Calculated properties

Crystal  Space group  System  measured  Method  Remark  Result
Sc2YLaO6  Pm, #6  1.5 GPa  -  SCAN  -  theoretical band gap 3.73 eV
Ni3Co3Mg2C2  P-4m2, #115  -  -  DFT (PBEsol)  doubtful: it includes the strain energy of another functional's geometry  formation energy -0.12 eV per atom
BiAlScLaO6  Pm, #6  -  -  DFT (PBEsol)  -  mean electron effective mass 1.00 electron masses
ordered Mg0.25Zn0.75O  P3m1, #156  -  -  DFT (PBEsol)  -  volume 11.9 Å³ per atom
BiSbSe3  -  nanosheet, biaxial in-plane strain ε = +1.5%  -  PET-OMAD-S+D3(BJ) (machine-learned potential)  -  lowest optical phonon at the zone centre (negative if imaginary) 45.88 cm⁻¹
Ga2FeTe4  P-42m, #111  ε_biax = +1% in the (001) plane  -  DFT (PBEsol)  not the ground state  volume 29.4 Å³ per atom
NbTaNa2O6  R-3, #148  -  -  DFT (PBEsol)  -  formation energy -2.64 eV per atom
MgCd2S3  I-4m2, #119  -  -  DFT (PBEsol)  -  density 3.981 g/cm³; mean distance to the nearest neighbour 2.486 Å; lattice constant a 4.092 Å; lattice constant c 17.20 Å; mean distance from the S site to its 4 nearest neighbours 2.499 Å
Cs2SnCl3I3  R3m  -  -  DFT (PBE)  -  formation energy -1.30 eV per atom
Pt4ZrSe10  P-3m1  -  -  DFT-LDA  doubtful: it includes the strain energy of another functional's geometry  formation energy -0.60 eV per atom
LaAlO3 (lanthanum aluminum oxide)  I4/mcm, #140  (001) plane strained biaxially by +3%, remaining dimensions unchanged  unstrained LaAlO3 (perovskite, R-3c): static permittivity 23 (ceramic, at microwave frequency)  DFT (PBE)  -  static dielectric constant 44.4
MnI2 (manganese diiodide)  C2/m, #12  uniaxial strain ε = -0.8% along [010]  -  rev-vdW-DF2  -  longest distance from Mn to its first shell of neighbours 2.901 Å; mean transverse strain 0.193 %
Al2CuRh  Fm-3m, #225  -  -  MACE-MPA-0 (machine-learned potential)  -  formation energy -0.64 eV per atom
paraelectric lithium metaniobate  R-3c, #167  -  -  DFT (PBE)  doubtful  mean electron effective mass 0.57 electron masses
ZnCoNbY  Amm2, #38  -  -  DFT (PBE)  -  formation energy -0.01 eV per atom
AlTa  P4/mmm, #123  -  -  DFT-LDA  -  density of states within about 0.2 eV of the Fermi level 0.377 states/eV per atom; mean Fermi velocity 6.089 10⁵ m/s; energy relative to the CuPt type structure -166.4 meV/atom
Zn2SeTe  P3m1  +1% uniaxial strain along [0001]  -  Stillinger-Weber (force field)  without LO-TO splitting  highest zone-center phonon frequency 313 cm⁻¹
CaB6  Pm-3m  -2.25% uniaxial strain along [001], other dimensions held  unstrained CaB6 (cubic hexaboride, Pm-3m): band gap 1.15 eV (single crystal, ARPES combined with RIXS and x-ray absorption)  DFT (PBE)  -  theoretical band gap 0.00 eV
NbOBrI  -  sheet, +1.5% biaxial strain in its plane  -  HSE06@PBE  -  electron affinity 3.68 eV
GePb2C2  R3m, #160  -  -  rVV10  -  density of states within about 0.2 eV of the Fermi level 0.369 states/eV per atom
B2AlP2Sb  P3m1, #156  lattice parameters set to B2AlP2As values  -  DFT (PBE)  -  mean distance to the nearest neighbour 2.009 Å; mean distance from the Sb site to its 3 nearest neighbours 2.175 Å
Ni3Pd2RuSi3  Amm2, #38  ε_biax = -1.5% in the (001) plane  -  DFT (PBE)  -  density of states within about 0.2 eV of the Fermi level 0.441 states/eV per atom
stishovite (silicon(IV) oxide)  P4_2/mnm, #136  strained +4.5% in shear between [001] and [110]  SiO2 (amorphous): electron mass 0.5 m_e (film, tunnelling effective mass, thermally grown thin oxide, Fowler-Nordheim tunnelling)  DFT (PBE)  doubtful: the differences between the cells may be largely numerical noise or rounding  mean electron effective mass 0.42 electron masses
FeNiB2  Pmc21  -1.6% uniaxial strain along [010]  -  DFT (PBEsol)  -  energy relative to the unstrained cell 2.540 meV/atom; uniaxial stress, positive in tension -6.658 GPa